Computed values

According to DFT-r2SCAN, ZnGaAsS (R3m) has a volume per atom of 21.3 Å3/atom.
According to DFT-r2SCAN, Ru4Rh5 (I4/mmm, tetragonal) has a volume per atom of 13.6 Å3/atom.
At the r²SCAN+U level, La2CuO4 (Cmce) shows a volume per atom of 13.7 Å3/atom. In the lab, La2CuO4 (Cmce) shows a volume of 13.63 Å³/atom (diffraction).
According to r²SCAN+rVV10, V3SCl7 (P3m1) has a volume per atom of 21.3 Å3/atom.
According to DFT-HSE06, ErAgO2 (R-3m, rhombohedral) has a volume per atom of 16.1 Å3/atom.
At the DFT-r2SCAN level, Li4Ca2MgSi2N6 (C2/m, monoclinic) shows a volume per atom of 10.7 Å3/atom.
At the optB86b-vdW level, Y2BC2 (I4/mmm) shows a volume per atom of 14.3 Å3/atom.
At the r²SCAN+rVV10 level, Cu5Au (Cmmm, orthorhombic) shows a volume per atom of 12.3 Å3/atom.
At the DFT-PBEsol level, Sc4Bi3Se (Cmmm, orthorhombic) shows a volume per atom of 24.6 Å3/atom.
At the r²SCAN+rVV10 level, CdZnSn2Sb4 (I-4, tetragonal) shows a volume per atom of 32.7 Å3/atom.
At the DFT-r2SCAN level, TiTa2C3 (P-3m1, trigonal) shows a volume per atom of 10.8 Å3/atom.
At the DFT-r2SCAN level, Tm4BS3 (R-3m, rhombohedral) shows a volume per atom of 19.6 Å3/atom.
At the DFT-r2SCAN level, NaTi2O4 (Pnma, orthorhombic) shows a volume per atom of 10.4 Å3/atom. Experiment gives it a volume of 10.51 Å³/atom (diffraction).
According to HSE06+D3, In2Se (P-3m1, trigonal) has a volume per atom of 25.8 Å3/atom.
According to DFT-r2SCAN, Ti3AlO (Cmcm, orthorhombic) has a volume per atom of 13.8 Å3/atom.
At the DFT-PBEsol level, Pr2Zn7Al (P-4m2) shows a volume per atom of 18.5 Å3/atom.